Computed values

Crystal, Symmetry, System, measured, Functional, Result
YGaF6, #225, (001) in-plane biaxial strain of +2%, -, r2SCAN, static permittivity 6.0
Pd, Fm-3m, +2.4% uniaxial strain along [110], unstrained Pd (Fm-3m): volume = 14.71 Å³/atom (diffraction), PBEsol, volume 14.6 Å³ per atom